Simulation summary

Formula & Space group & Case & Method & Remark & Result & experiment \\
\hline
ferroelectric lithium metaniobate & R3c, #161 & lithium-site copper, 1 in every 8 substituted & DFT (LDA) & - & theoretical width of the largest electronic gap close to EF 1.433 eV; theoretical energy separation between the highest filled and lowest empty states 1.433 eV & undoped LiNbO3 (R3c): band gap = 4.19 eV (ultraviolet reflectivity) \\
(001) Mo2Rh2Pt5 surface & C2/m, #12 & 15.6 Å thick film & HSE12s & - & electronic DOS in a window of about ±0.2 eV centered on the Fermi energy 0.869 states/eV per atom & - \\
Ti3WRu2 & P4/mmm & (110) surface, 4.3 Å film & r2SCAN+SOC & - & WF 4.14 eV & - \\
GaBPSb & Cm, #8 & antimony-site sulfur (site 3 of 3), 1 in every 6 substituted & DFT-PBEsol & - & electronic DOS in a window of about ±0.4 eV centered on the Fermi energy 0.180 states/eV per atom & - \\
MgCN2 & R-3m & Ca substituting for Mg, 1 in 16 & rev-vdW-DF2 & doubtful: it includes the strain energy of another functional's geometry & energy of substitution -0.74 eV & - \\
copper aluminium ditelluride & P3m1, #156 & - & rMGGAC & - & theoretical band gap 0.23 eV & CuAlTe2 (I-42d): band gap = 2.06 eV \\
NbSi7N8O4 & P1, #1 & intermediate pair configuration & DFT-r2SCAN & doubtful: the cell isn't fully relaxed & net spin magnetic moment per cell 2 Bohr magnetons; maximum site-projected spin moment 0.484 Bohr magnetons; energy of the pair relative to the two isolated defects -0.364 eV & - \\
Ti3TaNb3C7 & R3m & N substituting for C (site 5 of 7), 14.3% N & HSE12s & - & electronic DOS in a window of about ±0.4 eV centered on the Fermi energy 0.246 states/eV per atom & - \\
TaMnNi14 & P4/mmm & neutral N interstitial, 32-atom cell & DFT-PBEsol & - & electronic DOS in a window of about ±0.4 eV centered on the Fermi energy 1.375 states/eV per atom; spin polarisation of the electronic states near the Fermi level -23.47 %; net spin magnetic moment per cell 13.04 Bohr magnetons & - \\
RbGeBr2I & P2_1/m, #11 & - & DFT-HSE06 & - & lattice parameter a 6.383 Å; b-axis lattice constant 7.550 Å; unit cell dimension c 8.881 Å & - \\
(110) barium fluosilicate surface & Fm-3m, #225 & 6.0 Å thick film & HSE12+SOC & - & theoretical band gap 8.06 eV & - \\
LaAuInGa2 & - & slab model of the (100) surface, t_film ≈ 9 Å, surface ∥ parent {100}_tet, Tl replacing the outermost Ga & DFT-r2SCAN & - & electronic DOS in a window of about ±0.2 eV centered on the Fermi energy 0.657 states/eV per atom & - \\
Ga4Al3As7 & C2, #5 & neutral oxygen at an interstitial site, 28-atom simulation cell, with respect to the elemental phases & DFT-PBEsol & - & E_f -1.76 eV & - \\
Ca2Pd3Pt3Al4 & Cmmm, #65 & - & DFT-HSE06 & - & heat of formation -1.11 eV/atom & - \\
Ta3Mo2Rh & P4/mmm, #123 & - & SOGGA & - & electronic DOS in a window of about ±0.4 eV centered on the Fermi energy 0.647 states/eV per atom & - \\
Co4Ni & - & (110) film, about 8 Å thick ({210} on the underlying cubic axes), with Ru for the outermost Co & DFT-PBEsol & - & WF 4.42 eV & - \\
FeTaNbS6 & P1, #1 & - & DD-RSH-CAM & - & theoretical band gap 1.88 eV & - \\
Cd2Zn8Se7STe2 & C2, #5 & - & DFT-PBEsol & - & directionally averaged hole effective mass (harmonic mean) 0.519 m0; ΔH_mix relative to CdZn4Se4Te (Imm2) and CdZn4S4Te (Imm2) 2.110 meV atom⁻¹ & - \\
CdSnBiSb & I2_12_12_1, #24 & - & PET-MAD-S 1.6 (machine-learned potential) & - & S-wave velocity of the polycrystalline material 1.625 km/s; elastic-constant Debye temperature TD 163.2 K & - \\
Ag3In & C2/m, #12 & indium-site gallium, 1 in every 8 substituted & DFT-PBEsol & - & energy of substitution 0.18 eV & - \\
CaCu2O3 & Pmmn, #59 & calcium-site strontium, 1 in every 8 substituted & r2SCAN+SOC & doubtful: it includes the strain energy of another functional's geometry & energy of substitution 0.35 eV & - \\
(010) Rb2LiAs surface & Cmcm, #63 & 16.4 Å thick film & DFT-r2SCAN & doubtful: it includes the strain energy of another functional's geometry & γ_surf 0.55 J m-2 & - \\
Ta2Mo2SSe6I & Pm, #6 & dopants close together & DFT (LDA) & doubtful: the average over energy may be far from the value at the Fermi level itself, and can even change the other way & electronic DOS in a window of about ±0.4 eV centered on the Fermi energy 0.374 states/eV per atom & - \\
Li2GeZrSe4 & P2/m, #10 & selenium-site chlorine (next to 1 Ge, 3 Li and 2 Zr), 1 in every 16 substituted & DFT-PBEsol & - & electronic DOS in a window of about ±0.4 eV centered on the Fermi energy 0.108 states/eV per atom & - \\